Computed values

monoclinic SrTa2O6 in #12 by r2SCAN -> calculated min. direct gap 4.699 eV [experiment: SrTa2O6 (orthorhombic, Pnma): band gap = 4.4 eV]
monoclinic ordered NaGaSTe0.5Se0.5 in #6 by PBEsol0 -> calculated min. direct gap 2.730 eV
cubic Rb3TeH in #221, lattice fixed to that of K3TeH by LDA -> calculated min. direct gap 2.524 eV
cubic Pb2AlTaO6 in #225, 6 GPa by HSE06 -> calculated min. direct gap 3.751 eV
Ba2SrBi2 in P-3m1 by DD-RSH-CAM -> calculated min. direct gap 0.567 eV
rhombohedral B5N2P2As in #160 by HSE06 -> calculated min. direct gap 1.416 eV
cubic NbIrSi in #216, lattice fixed to that of NbIrGe by optB88-vdW -> calculated min. direct gap 0.956 eV
Cs2TiBr4Cl2 in I4/mmm by HSE06 -> calculated min. direct gap 2.614 eV
Ag4S3O3 in P1, +2% biaxial strain in the (100) plane by r2SCAN -> calculated min. direct gap 0.274 eV
rhombohedral MgCN2 in #166, uniaxial ε_[0001] = +1%, ε_⊥ = 0 by GLLB-SC -> calculated min. direct gap 7.176 eV
bismuthinite (Bi2S3), (100) plane strained biaxially by +1.5%, remaining dimensions unchanged by MGGAC -> calculated min. direct gap 2.055 eV [experiment: Bi2S3 (Pnma): smallest direct gap = 1.7 eV (electrodeposited film)]
orthorhombic ordered Cd0.25Zn0.75Se0.75Te0.25 in #25, -1.2% axial strain in the [010] direction by HSE06 -> calculated min. direct gap 1.679 eV, energy difference ΔE with respect to the unstrained lattice 0.786 meV per atom, uniaxial stress σ (positive in tension) -0.810 GPa
hexagonal ZnS in #186, 2.5 GPa by HSE06 -> calculated min. direct gap 3.550 eV [experiment: ZnS (sphalerite, F-43m) at ambient pressure: band gap = 3.6 eV]
cubic NbRuBi in #216 by r2SCAN -> calculated min. direct gap 1.755 eV
tetragonal Na2Mg2AsBi in #99 by LDA -> calculated min. direct gap 0.367 eV
Hg2Zn4SeTe5 in P3m1 by HSE06 -> calculated min. direct gap 0.666 eV
trigonal GaSiO3 in #162, shear strain of +0.75% between the [0001] and [11-20] directions by BEEF-vdW -> calculated min. direct gap 3.551 eV
monoclinic AgAlSO5 in #15 by HSE06 -> calculated min. direct gap 4.598 eV
rhombohedral Na4ZnAs2 in #166, biaxially strained by -2.4% in the (0001) plane by PBEsol -> calculated min. direct gap 0.672 eV
trigonal Rb2AgIrCl6 in #164 by M06-HF (remark: doubtful: the step to a band edge, which was taken from another method's bands, may not hold here) -> calculated min. direct gap 9.507 eV
GeSiO4 in Cmmm by CAM-B3LYP -> calculated min. direct gap 8.632 eV
fergusonite YNbO4 by RS-DDH -> calculated min. direct gap 5.928 eV [experiment: band gap = 4.55 eV (monoclinic fergusonite, powder, UV-vis diffuse reflectance)]
rhombohedral ScLiS2 in #166 by HSE06 -> calculated min. direct gap 3.691 eV
open-framework Si (Si24) in Cmcm, +0.8% uniaxial strain along [010] by PBEsol -> calculated min. direct gap 0.501 eV [experiment: unstrained Si (Cmcm): smallest direct gap = 1.51 eV (single crystal, optical absorption)]